Calculated properties

Task: estimate the MACE-MPA-0 (machine-learned potential) result for O₃ScY (space group #161).
Answer: mean atomic volume 13.2 A^3/atom

Q: What does MACE-MPA-0 (machine-learned potential) give for K₃O₈Ta (space group #121)?
A: The mean atomic volume is 16.5 A^3/atom.

Task: estimate the DFT-LDA result for CaNb₂O₆Ta (space group #38).
Answer: mean atomic volume 12.1 A^3/atom

Q: What does DFT (PBEsol) give for Ag₃Ga₃TaY (space group #115) (+0.5% biaxial strain in the (110) plane)?
A: The mean atomic volume is 18.0 A^3/atom.

Q: What does WC give for α-Si₂W (-1.2% biaxial strain in the (001) plane)?
A: The mean atomic volume is 13.2 A^3/atom.
In experiments on unstrained Si2W (I4/mmm), the volume is 13.48 Å³/atom (diffraction).

Q: What does r2SCAN meta-GGA give for N₃Ru₂Ta (space group #164) (at 9 GPa)?
A: The mean atomic volume is 9.8 A^3/atom.

Task: estimate the PET-OMat-S (machine-learned potential) result for GeLi₄O₄ (space group #2) (+2% biaxial strain in the (001) plane).
Answer: mean atomic volume 10.4 A^3/atom
As measured, unstrained GeLi4O4 (Cmcm) has a volume of 9.60 Å³/atom (diffraction).

Task: estimate the DFT (PBEsol) result for Hf3ZrO8 (space group P-42m) (+1% uniaxial strain along [001]).
Answer: mean atomic volume 11.0 A^3/atom

Task: estimate the DFT (PBEsol) result for Fe₂PdPt (space group #65) (at 4 GPa).
Answer: mean atomic volume 13.1 A^3/atom

Task: estimate the r2SCAN meta-GGA result for GaInP₂ (space group #156).
Answer: mean atomic volume 22.9 A^3/atom

Task: estimate the DFT-LDA result for CNTiV (space group #123).
Answer: mean atomic volume 8.9 A^3/atom

Q: What does r2SCAN meta-GGA give for Si₇Sn₅ (space group #8) (+2% biaxial strain in the (001) plane)?
A: The mean atomic volume is 26.6 A^3/atom.

Q: What does EAM (force field) give for AlCu (space group P-1) (+1% uniaxial strain along [001])?
A: The mean atomic volume is 13.5 A^3/atom.
Experimentally, unstrained AlCu (C2/m) has a volume of 14.03 Å³/atom (diffraction).

Q: What does r2SCAN meta-GGA give for Se (space group C2/m)?
A: The mean atomic volume is 22.9 A^3/atom.
Experiment gives Se (P21/c) a volume of 29.81 Å³/atom (299 K, diffraction).

Task: estimate the PW91 result for NiSi₂ (space group #225).
Answer: mean atomic volume 13.5 A^3/atom
Measurements on NiSi2 (Fm-3m) find a volume of 13.17 Å³/atom (diffraction).

Q: What does DFT (PBE) give for α-cristobalite O₂Si (space group #92)?
A: The mean atomic volume is 14.9 A^3/atom.
Experimentally, it has a volume of 14.36 Å³/atom (301 K, diffraction).

Q: What does DFT (PBE) give for Li2SeO (space group P63mc)?
A: The mean atomic volume is 14.1 A^3/atom.

Task: estimate the EAM (force field) result for CoPd (space group #187) (-0.75% uniaxial strain along [0001]).
Answer: mean atomic volume 13.1 A^3/atom

Q: What does r2SCAN meta-GGA give for MoW (space group #65)?
A: The mean atomic volume is 15.8 A^3/atom.

Q: What does PW91 give for Mn₂P (space group #189)?
A: The mean atomic volume is 11.8 A^3/atom.
Experiment gives it a volume of 12.26 Å³/atom (diffraction).

Task: estimate the DFT (PBEsol) result for Ge₄Ru₃Si (space group #156).
Answer: mean atomic volume 17.5 A^3/atom

Task: estimate the PBE+D3(BJ) result for Sn3GeSe8 (space group P2/m).
Answer: mean atomic volume 24.7 A^3/atom

Q: What does CHGNet 0.3.0 (machine-learned potential) give for ScLaBiRuO6 (space group R3)?
A: The mean atomic volume is 13.3 A^3/atom.

Task: estimate the DFT (PBE) result for B₂Co₂La (space group #139).
Answer: mean atomic volume 13.3 A^3/atom